Simulation summary

Y3PS3 (space group Pm-3m) / r²SCAN / computed Eg (direct) 0.73 eV
K5Sb2I (space group I4/mcm) / r²SCAN / computed Eg (direct) 0.49 eV
ZnIBr (space group Pmmn) / HSE06 / computed Eg (direct) 3.31 eV
K2Hg3Sn2F12 (space group C2/m) / HSE06 / computed Eg (direct) 3.39 eV
CaAl4O7 (space group C2/c) / HSE06 / computed Eg (direct) 5.87 eV
SrPO3F (space group P21/c) / HSE06 / computed Eg (direct) 7.09 eV
BaEuS6 (space group P-4) / r²SCAN / computed Eg (direct) 0.21 eV
GaTeCl (space group Pnnm) / HSE06 / computed Eg (direct) 2.98 eV
KGeClF2 (space group P21/m) / HSE06 / computed Eg (direct) 4.71 eV
RbKCeTeO6 (space group R3) / HSE06 / computed Eg (direct) 3.88 eV
Ba2TiO4 (space group Fmm2) / HSE06 / computed Eg (direct) 3.82 eV
Bi2TaSbO8 (space group P-1) / HSE06 / computed Eg (direct) 4.20 eV / computed electronic band gap Eg with SOC included 3.78 eV / D_calc 8.59 g/cc / signed distance to the hull of all other phases (positive above) 2 meV/atom
La3Cu3P4 (space group I-43d) / HSE06 / computed Eg (direct) 1.00 eV
KSnSb (space group R-3m) / HSE06 / computed Eg (direct) 0.89 eV
NaBaInAs2 (space group C2/m) / HSE06 / computed Eg (direct) 1.62 eV / D_calc 4.68 g/cc
TlIn5S8 (space group Cm) / HSE06 / computed Eg (direct) 2.62 eV
Li4WO5 (space group I4/m) / HSE06 / computed Eg (direct) 4.31 eV / D_calc 5.48 g/cc; vs measured: Li4WO5 (P-1): optical gap 4.12 eV (powder, absorption onset in UV-Vis diffuse reflectance)
SrSbS2Cl (space group Pnma) / r2SCAN+rVV10 / computed Eg (direct) 1.77 eV
K3Ba3SbP2 (space group P-62m) / HSE06 / computed Eg (direct) 1.19 eV / computed electronic band gap Eg with SOC included 1.18 eV
ilmenite-type ZnGeO3 / HSE06 / computed Eg (direct) 4.33 eV
tetragonal BaCN2 / HSE06 / computed Eg (direct) 4.02 eV / D_calc 4.50 g/cc / signed distance to the hull of all other phases (positive above) 31 meV/atom; vs measured: BaCN2 (orthorhombic, Pn21a or Pnma): density 3.11 g/cm³ (single crystal, X-ray density, X-ray diffraction)
CuHgSeCl (space group Pmc21) / HSE06 / computed Eg (direct) 1.83 eV
KCd4As3 (space group P4/mmm) / HSE06 / computed Eg (direct) 0.48 eV
Ge2S3 (space group Cmcm) / HSE06 / computed Eg (direct) 2.56 eV
Rb2Cu2SnTe4 (space group Fmm2) / HSE06 / computed Eg (direct) 1.13 eV / D_calc 5.30 g/cc / signed distance to the hull of all other phases (positive above) 13 meV/atom
AcSI (space group P4/nmm) / HSE06 / computed Eg (direct) 3.54 eV
Se2S (space group C2) / HSE06 / computed Eg (direct) 1.78 eV
RbCaBi (space group Pnma) / HSE06 / computed Eg (direct) 1.32 eV
MgHgO2 (space group R-3m) / r2SCANh / computed Eg (direct) 3.60 eV / D_calc 8.06 g/cc
KNaLiP (space group P-3m1) / HSE06 / computed Eg (direct) 1.26 eV
LaHSe (space group P-6m2) / HSE06 / computed Eg (direct) 3.21 eV
cubic ZnIn2S4 (space group Fd-3m) / HSE06 / computed Eg (direct) 2.47 eV; vs measured: ZnIn2S4 (hexagonal, P63mc): band gap 2.5 eV (powder, 300 K, UV-Vis diffuse reflectance)